Calculated properties

| Crystal | Symmetry | System | experiment | Functional | Remark | Result |
|---|---|---|---|---|---|---|
| Sn2S3Se | Pmc21 | sheet, 2 layers | - | revPBE+D3(BJ) | - | calculated bandgap energy 0.86 eV |
| SrAu₂O₄ | #88 | V_Sr×, 28 atoms/cell | - | optB88-vdW | - | M_tot per cell 2 Bohr magnetons; maximum local spin moment 0.168 Bohr magnetons |
| HfTi₂N₃ | #164 | - | - | PET-OMAD-S (machine-learned potential) | without LO-TO splitting | maximum zone-center phonon frequency (no LO-TO splitting) 589 cm⁻¹ |
| CoCuGaAs(010) surface | #31 | thickness t = 11.5 Å | - | DFT (PBE) | - | work function Φ 4.44 eV |
| CaB2C2 | I4/mcm | - | - | SevenNet-0 (machine-learned potential) | - | heat of formation -0.43 eV per atom |
| EuGe2-type CaSi2 | P-3m1 | - | volume = 22.25 Å³/atom (diffraction) | DFT (PBE) | - | volume 21.6 Å³ per atom |
| rhombohedral GaLaO3 | R-3c | - | a = 5.579, c = 13.54 Å (high-temperature, LaAlO3 type, high-temperature phase, hexagonal axes); GaLaO3 (perovskite, Pnma): density = 7.208 g/cm³ (from unit-cell volume) | DFT (PBE) | - | a 5.600 Å; c-axis lattice parameter 13.46 Å; volumetric mass density 6.992 g/cm3; ⟨d_NN⟩ 2.087 Å; mean interatomic distance between lanthanum and its 3 nearest neighbouring atoms 2.408 Å |
| α-aluminium oxide(0001) surface | #167 | thickness t = 8.8 Å | - | DFT (PBE) | - | ⟨d_NN⟩ 1.807 Å; vertical distance between the film's topmost and bottommost nuclei 6.756 Å; separation of the closest pair of atoms 1.705 Å |
| LiBi | #123 | - | - | DFT (PBE) | - | volume 24.1 Å³ per atom |
| CrGaS₂Br₂ | #25 | - | - | rev-vdW-DF2 | - | heat of formation -0.85 eV per atom |
| CdZn₃S₄ | - | slab cut parallel to the (112̄0) plane, ~8 Å thick, indexed on the ordered crystal's axes, outermost S replaced by Te | - | HSE06@PBE | - | calculated bandgap energy 3.20 eV |
| Rb₂KAsCl₅F | #107 | - | - | SevenNet-l3i5+D3(BJ) (machine-learned potential) | - | heat of formation -1.78 eV per atom |